Calculated properties

MnGeS2 in C2/m, no. 12, -0.5% biaxial strain parallel to (001) by LDA (VWN)+U => maximum atom-resolved spin moment 4.452 Bohr magnetons
HfMoN2 in P-6, no. 174, +2% strain applied along the [0001] axis by PBEsol => N(E) within ~0.4 eV of E_F 0.201 states/eV per atom, total energy per atom referenced to zero strain 7.285 meV atom⁻¹, applied uniaxial stress (σ > 0 for tension) 10.21 GPa
hexagonal close-packed nickel by PBEsol => N(E) within ~0.2 eV of E_F 1.961 states/eV per atom, Fermi velocity averaged over the Fermi surface 2.183 10⁵ m/s, spin polarization near E_F -82.94 %, maximum atom-resolved spin moment 0.684 Bohr magnetons, total energy with respect to the face-centered cubic phase 28.76 meV atom⁻¹; vs measured: Ni (Fm-3m): ordered moment = 0.6 μB (for Ni, reduced to saturation at 0 K)
ordered Sn0.75Ge0.25O2 in C2/m, no. 12, +3% biaxial strain parallel to (010) by PBEsol => average electron effective mass 0.18 m₀